{"formula": "Hf₃PbO₈", "sg": "P4̄3m, no. 215", "xc": "GGA-PBEsol", "lowest zone-center optical phonon frequency (negative if imaginary) [cm^-1]": 10.30, "relative permittivity ε_r (electronic contribution, averaged over directions)": 5.879, "isotropically averaged refractive index n(λ → ∞)": 2.425, "refractive index difference n_e − n_o": 0.000}
{"formula": "Ti₂InSb₃", "sg": "P4̄m2, no. 115", "xc": "r²SCAN", "formation energy [eV/atom]": -0.30}
{"formula": "Au2SbSe", "sg": "Cm", "xc": "N12", "electronic DOS in a window of about ±0.4 eV centered on the Fermi energy [states/eV per atom]": 0.382}
{"formula": "YScIn₂N₄", "sg": "I4̄m2, no. 119", "case": "ε_biax = +4.5% in the (001) plane, all other strains zero", "xc": "r²SCAN", "average nearest-neighbour interatomic distance [angstrom]": 2.282, "minimum first-shell distance around N [angstrom]": 2.249, "largest N–ligand distance in the first coordination shell [angstrom]": 2.474}
{"formula": "FeAu₅", "sg": "Cmmm, no. 65", "case": "with the lattice vectors of PdAu₅", "xc": "r²SCAN+rVV10", "electronic DOS in a window of about ±0.2 eV centered on the Fermi energy [states/eV per atom]": 0.443, "spin polarisation in the vicinity of the Fermi level [%]": -42.38, "highest spin magnetic moment among all atomic sites [μB]": 3.420}
{"formula": "NbVMo2", "sg": "F-43m", "xc": "PET-OMAD-S (machine-learned potential)", "longitudinal wave velocity of the polycrystalline aggregate [km s⁻¹]": 5.591, "v_t (polycrystal) [km s⁻¹]": 2.527, "Debye temperature from elastic constants [K]": 342.4}
{"formula": "lanthanum dibromide", "sg": "R3m, no. 160", "xc": "vdW-DF3-opt1", "computed bandgap [eV]": 0.00}
{"formula": "ScGaAlN₃", "sg": "Imm2, no. 44", "xc": "B1WC", "computed lowest direct bandgap [eV]": 3.251}
{"formula": "CuAl₃As₂Te₂", "sg": "P4̄m2, no. 115", "xc": "optB88-vdW", "electron effective mass [mₑ]": 0.39}
{"formula": "Fr₂CsH₃", "sg": "I4/mmm, no. 139", "xc": "LDA+SOC", "formation energy [eV/atom]": -0.24}
{"formula": "Mo2P3", "sg": "P-6m2", "case": "+0.75% biaxial strain in the (0001) plane", "xc": "GGA-PBEsol", "lowest zone-center optical phonon frequency (negative if imaginary) [cm^-1]": 143.3}
{"formula": "211 MAX phase Zr₂AlC", "xc": "r²SCAN", "density [g cm⁻³]": 5.284, "average nearest-neighbour interatomic distance [angstrom]": 2.486, "length of lattice vector a [angstrom]": 3.318, "unit-cell parameter c [angstrom]": 14.60, "mean bond length between the Zr site and its 3 nearest neighbours [angstrom]": 2.295, "measured": "density = 5.3 g/cm³ (theoretical density from lattice parameters), a = 3.324, c = 14.571 Å (polycrystal, XRD)"}
{"formula": "Cd2Hg3S3Se2", "sg": "Imm2", "case": "-2.4% biaxial strain in the (001) plane", "xc": "Stillinger-Weber (force field)", "ΔE vs. the undeformed cell [meV per atom]": 8.433, "avg. in-plane stress (+ = tension) [GPa]": -2.197}
{"formula": "K₃AuO₂", "sg": "Ibam, no. 72", "case": "with the lattice vectors of K₃AgO₂", "xc": "HSE", "average nearest-neighbour interatomic distance [angstrom]": 2.358, "mean bond length between the Au site and its 2 nearest neighbours [angstrom]": 2.054}
{"formula": "Ta₄Pt", "sg": "Fmmm, no. 69", "xc": "GGA-PBEsol", "computed bandgap [eV]": 0.00}
{"formula": "Ti₃W", "sg": "Immm, no. 71", "xc": "HSE", "computed bandgap [eV]": 0.00}